DFT results

DFT-HSE06 gives gadolinium disulfide (GdS2) [P21/c] a theoretical min. direct gap of 1.89 eV.
DFT-HSE06 predicts that Mg4VO5 [R-3m] has a theoretical min. direct gap of 3.52 eV.
DFT-HSE06 predicts that barium sulfate (BaSO4) [Cmcm] has a theoretical min. direct gap of 6.79 eV and a theoretical fundamental gap including spin–orbit effects of 6.79 eV.
DFT-HSE06 gives Lu2O3 [R-3c] (no spin) a theoretical min. direct gap of 5.86 eV and a ρ of 9.63 g/cc. In the lab, Lu2O3 (Ia-3) shows a band gap of 5.5 eV and a density of 9.4 g/cm³ (powder).
DFT-HSE06 gives tetragonal strontium molybdate a theoretical min. direct gap of 5.25 eV.
DFT-r2SCAN predicts that Ba2NbAs3 [Pnma] (no spin) has a theoretical min. direct gap of 0.89 eV.
r2SCANh gives LiAgMgSiS4 [Pc] a theoretical min. direct gap of 4.05 eV and a ρ of 2.94 g/cc.
r2SCAN+rVV10 gives strontium carbide (SrC2) [C2/m] a theoretical min. direct gap of 2.81 eV.
r2SCAN+U gives Mo3O5 [P21/c] a theoretical min. direct gap of 1.03 eV.
DFT-r2SCAN gives AcScHfO5 [Fdd2] a theoretical min. direct gap of 4.43 eV.
DFT-HSE06 gives Al3Sn2F17 [P-1] a theoretical min. direct gap of 6.57 eV.
DFT-HSE06 gives HgBeS2 [I-42d] a theoretical min. direct gap of 2.53 eV, a ρ of 5.94 g/cc and an energy above the convex hull of competing phases of 39 meV atom⁻¹.
r2SCANh predicts that sodium gallium hydride (NaGaH4) [I41/amd] has a theoretical min. direct gap of 5.51 eV, a ρ of 2.07 g/cc and an energy above the convex hull of competing phases of 8 meV atom⁻¹.
DFT-HSE06 gives Na5Cd4ReO10 [C2/m] a theoretical min. direct gap of 2.47 eV and a theoretical fundamental gap including spin–orbit effects of 2.30 eV.
DFT-HSE06 gives SrRu2O6 [Pnma] a theoretical min. direct gap of 1.51 eV. In experiments on SrRu2O6 (P-31m), the band gap is 0.4 eV (single crystal, 10 K, Ru L3 RIXS).
DFT-r2SCAN gives MnFeSc2O6 [P31m] a theoretical min. direct gap of 0.68 eV.
DFT-r2SCAN gives Ga5Ge2 [C2/m] a theoretical min. direct gap of 0.54 eV.
DFT-HSE06 gives Bi2Zr2O7 [Fd-3m] a theoretical min. direct gap of 4.03 eV and a theoretical fundamental gap including spin–orbit effects of 3.45 eV. Measurements on Bi2Zr2O7 (defect fluorite, Fm-3m) find a band gap of 2.27 eV (powder, UV-Vis-NIR diffuse reflectance).
r2SCAN+U predicts that Li2Ni2(SO4)3 [Pbcn] has a theoretical min. direct gap of 4.34 eV.
r2SCAN+rVV10 predicts that InTe2 [I4/m] has a theoretical min. direct gap of 0.93 eV.
r2SCAN+U+rVV10 gives BiMnF6 [P21/m] a theoretical min. direct gap of 0.84 eV.
r2SCAN+rVV10 predicts that PtHfTeSe6 [P2/m] has a theoretical min. direct gap of 0.44 eV.
DFT-HSE06 gives Ti2VO6 [P42/mnm] a theoretical min. direct gap of 2.80 eV, a ρ of 4.44 g/cc and an energy above the convex hull of competing phases of 46 meV atom⁻¹.
DFT-r2SCAN gives ZnTi3V2N6 [Pc] a theoretical min. direct gap of 0.09 eV.